[GGA-PBE] Ti₇NbC₄ (R3m, no. 160): lattice constant a = 6.129 Å, lattice constant c = 14.95 Å, density = 4.875 g/cm³, mean distance to the nearest neighbour = 2.108 Å, shortest distance from Ti to its first shell of neighbours = 2.093 Å, longest distance from Ti to its first shell of neighbours = 2.114 Å
[PBE+D3(BJ)] Mo2S2SeTe (P3m1), +3% biaxial strain in the (0001) plane: lattice constant a = 3.362 Å, lattice constant c = 12.44 Å, density = 6.310 g/cm³, mean distance to the nearest neighbour = 2.502 Å, shortest distance from Mo to its first shell of neighbours = 2.428 Å, longest distance from Mo to its first shell of neighbours = 2.717 Å
[GGA-PBE] akimotoite (magnesium metasilicate) (R3̄, no. 148), -3% biaxial strain in the (0001) plane: lattice constant a = 4.653 Å, lattice constant c = 13.92 Å, density = 3.834 g/cm³, mean distance to the nearest neighbour = 1.806 Å, shortest distance from Si to its first shell of neighbours = 1.763 Å, longest distance from Si to its first shell of neighbours = 1.825 Å [expt.: unstrained MgSiO3 (akimotoite, R-3): a = 4.744, c = 13.566 Å (298 K); unstrained MgSiO3 (ilmenite, R-3): density 3.81 g/cm³ (from X-ray cell)]
[r²SCAN] Ruddlesden–Popper Sr₃Ir₂O₇ (Ccce, no. 68), -2% uniaxial strain along [100]: lattice constant a = 5.392 Å, lattice constant b = 21.02 Å, lattice constant c = 5.566 Å, density = 7.993 g/cm³, mean distance to the nearest neighbour = 2.116 Å, shortest distance from O to its first shell of neighbours = 1.992 Å [expt.: Sr3Ir2O7 (Ccce): a = 5.522 Å (diffraction, on the paper's own axes)]
[GGA-PBEsol] CuMnSb (I4̄m2, no. 119), +1% uniaxial strain along [110]: lattice constant a = 4.253 Å, lattice constant c = 5.924 Å, density = 7.446 g/cm³, mean distance to the nearest neighbour = 2.591 Å, shortest distance from Cu to its first shell of neighbours = 2.591 Å, longest distance from Cu to its first shell of neighbours = 2.591 Å
[GGA-PBEsol] t-tellurium, -0.75% uniaxial strain along [11-20]: lattice constant a = 4.312 Å, lattice constant c = 5.974 Å, density = 6.640 g/cm³, mean distance to the nearest neighbour = 2.912 Å, shortest distance from Te to its first shell of neighbours = 2.911 Å, longest distance from Te to its first shell of neighbours = 2.914 Å [expt.: unstrained Te (hexagonal (trigonal symmetry), P3121): density 6.24 g/cm³ (298 K); unstrained Te (hexagonal, helical chains, P3121): a = 4.45, c = 5.95 Å (295 K)]
[PBE+D3(BJ)] CuBiBr₂I₂ (P2/m, no. 10), at 3 GPa: lattice constant a = 6.201 Å, lattice constant b = 3.979 Å, lattice constant c = 6.966 Å, density = 6.637 g/cm³, mean distance to the nearest neighbour = 2.803 Å, shortest distance from I to its first shell of neighbours = 2.735 Å
[GGA-PBE] NbZrO4 (P-4m2), -1% biaxial strain in the (110) plane: lattice constant a = 3.586 Å, lattice constant c = 5.125 Å, density = 6.252 g/cm³, mean distance to the nearest neighbour = 2.060 Å, shortest distance from O to its first shell of neighbours = 2.046 Å, longest distance from O to its first shell of neighbours = 2.075 Å